DFT results

Task: estimate the SevenNet-0 (machine-learned potential) result for monoclinic CdSnO₃ in C2/m.
Answer: volume 14.6 Å³/atom

Task: estimate the MACE-MPA-0 (machine-learned potential) result for HfZr2VO8 in C222 (remark: without LO-TO splitting).
Answer: top optical phonon 732 cm-1

Q: What does GGA-PBEsol give for Ti3Al in P63/mmc (+3.6% shear strain between [0001] and [1-100]) (remark: without LO-TO splitting)?
A: The top optical phonon is 323 cm-1.

Task: estimate the MACE-MPA-0 (machine-learned potential) result for monoclinic Sc₂InN₃ in C2/m (50% unlike-species pairs, C2/m ordering).
Answer: volume 11.9 Å³/atom

Task: estimate the Stillinger-Weber (force field) result for trigonal Zn₆S₃SeTe₂ in P3m1 (-0.8% (0001) biaxial strain).
Answer: volume 23.2 Å³/atom

Task: estimate the GGA-PBEsol result for SrPbTi2O6 in P4mm.
Answer: lattice constant a 3.899 Å, lattice constant c 7.905 Å, density 6.724 g/cm³ and mean distance to the nearest neighbour 2.056 Å

Q: What does SevenNet-l3i5 (machine-learned potential) give for orthorhombic WRe in Cmmm (+2% (100) biaxial strain)?
A: The lowest optical phonon at the zone centre (negative if imaginary) is 47.87 cm⁻¹.

Q: What does LDA give for monoclinic HfPtS₄ in P2/m?
A: The calculated band gap is 0.57 eV.

Q: What does RPBE give for a free-standing 2D crystal of NbReS₄?
A: The ionization energy is 5.64 eV.

Task: estimate the LDA result for trigonal K₃TaSb₂O₉ in P3̄m1.
Answer: volume 12.2 Å³/atom

Task: estimate the SevenNet-0 (machine-learned potential) result for SnWO5 in I4mm.
Answer: volume 19.4 Å³/atom

Task: estimate the r²SCAN result for cubic TiNiAl₂ in Fm3̄m (remark: doubtful).
Answer: bulk modulus 131 GPa

In the lab, PbBiO2Cl (tetragonal Sillen X, I4/mmm) shows a bulk modulus of 56 GPa (powder, 300 K, high-pressure synchrotron XRD).
Task: estimate the PET-MAD-S 1.6 (machine-learned potential) result for perite (PbBiO₂Cl).
Answer: bulk modulus 46 GPa

Task: estimate the HSE06@PBE result for tetragonal BaLaAlO₄ in I4mm.
Answer: calculated band gap 4.57 eV

Q: What does SevenNet-l3i5+D3(BJ) (machine-learned potential) give for Ba2ZrPbO6 in P4/mmm?
A: The bulk modulus is 132 GPa.

Task: estimate the PBE+U result for rhombohedral Na₆Li₂CrO₆ in R3̄.
Answer: volume 11.8 Å³/atom

Q: What does GGA-PBE give for monoclinic ordered Sn₀.₅Ge₀.₅ in P2/c?
A: The density of states within about 0.2 eV of the Fermi level is 0.473 states/eV per atom.

Q: What does Tersoff (force field) give for orthorhombic ordered Si₀.₃₇₅Ge₀.₆₂₅ in Pmm2 (+1.5% (100) biaxial strain)?
A: The lowest optical phonon at the zone centre (negative if imaginary) is 116.5 cm⁻¹.

Task: estimate the GGA-PBEsol result for InI in Cmcm.
Answer: calculated smallest direct gap 0.938 eV

Q: What does GGA-PBEsol give for NaLiS2 in P3m1 (-0.75% biaxial strain in the (0001) plane)?
A: The volume is 18.8 Å³/atom.

Task: estimate the GGA-PBEsol result for K2AgSbBr6 in Fm-3m (at 4 GPa).
Answer: volume 29.9 Å³/atom

Task: estimate the PET-OMat-S (machine-learned potential) result for monoclinic ordered W₀.₅Mo₀.₅Si₂ in P2 (+1% (001) biaxial strain).
Answer: volume 13.8 Å³/atom

Task: estimate the PET-OMat-S (machine-learned potential) result for monoclinic GeBiSbTe₄ in C2/m (-2% (001) biaxial strain).
Answer: energy relative to the unstrained cell 3.402 meV/atom and mean in-plane stress, positive in tension -0.817 GPa

Q: What does optB88-vdW give for tetragonal SrMgVO₄ in I4mm (external pressure of 15 GPa)?
A: The net moment is 0.12 μB/atom.